DFT results

BaMg2S3 in P-3m1, #164 / PBEsol / long-wavelength refractive index (mean over directions): 2.422
HfIr in Cmmm, #65 / PBEsol / density of states within about 0.4 eV of the Fermi level: 0.618 states/eV per atom / highest zone-centre vibration of the computed cell: 184.3 cm⁻¹
YHfAg4 in Cmmm, #65 / r²SCAN / density of states within about 0.2 eV of the Fermi level: 0.305 states/eV per atom / Drude plasma energy (mean over directions): 3.021 eV / resistivity times mean free path, ρλ (mean over directions): 29.42 10⁻¹⁶ Ω m²
ordered In0.5Ga0.5P0.5Sb0.5 in Cm, #8 / PET-OMAD-S (machine-learned potential) / highest zone-centre vibration of the computed cell: 332.9 cm⁻¹
CsYHgBr6 in P312 / r²SCAN / formation energy: -1.73 eV per atom
wurtzite InN in P6_3mc, #186 / vdW-DF2 (remark: without LO-TO splitting) / highest zone-center phonon: 504 cm⁻¹; vs experimental value: InN (F-43m): highest zone-centre phonon = 457 cm⁻¹ (film, Raman scattering)
low cristobalite (SiO2), biaxial ε_∥ = +1%, (001) plane / evGW0@PBEsol / theoretical band gap: 8.97 eV; vs experimental value: unstrained SiO2 (amorphous, fused silica): band gap = 9.0 eV (298 K)
MgS2 in Pa-3, #205, biaxial ε_∥ = -1%, (001) plane / GW (G0W0 from r²SCAN) / theoretical band gap: 4.31 eV
PtSn2 in Pnnm, #58 / PBEsol / lowest optical phonon at the zone centre (negative if imaginary): 54.75 cm⁻¹
Hf2SnC in R3m, #160 / PBEsol / volume: 17.0 Å³ per atom
Tl2ZrCl4Br2 in C2/m, #12 / PBEsol / hole mass (harmonic mean over directions): 1.366 m_e / shear modulus (Hill average): 2.89 GPa / Young's modulus (Hill average): 8.00 GPa / Poisson's ratio (Hill average): 0.383 / longitudinal speed of sound in a polycrystal: 1.738 km/s / transverse speed of sound in a polycrystal: 0.755 km/s
NbW3 in Immm, at 6 GPa / HSE06 (remark: without LO-TO splitting) / highest zone-center phonon: 279 cm⁻¹
CsLiGeF6 in P312, #149, biaxial ε_∥ = +1.5%, (0001) plane / HISS / theoretical smallest direct gap: 9.659 eV / energy relative to the unstrained cell: 1.195 meV/atom / mean in-plane stress, positive in tension: 0.735 GPa
HfSn2S4Se2 in Cm / PET-OMAD-S+D3(BJ) (machine-learned potential) / shear modulus (Hill average): 25.44 GPa / Young's modulus (Hill average): 63.76 GPa / highest zone-centre vibration of the computed cell: 324.6 cm⁻¹ / energy of mixing from Sn3S4Se2 and Hf3S4Se2 in the Cm structure: 43.15 meV/atom / Poisson's ratio (Hill average): 0.253
Ba2Au2Sn in Immm / PBEsol / formation energy: -0.73 eV per atom
TaPt in Pmma, #51 / HSE06 / elastic Debye temperature: 287.9 K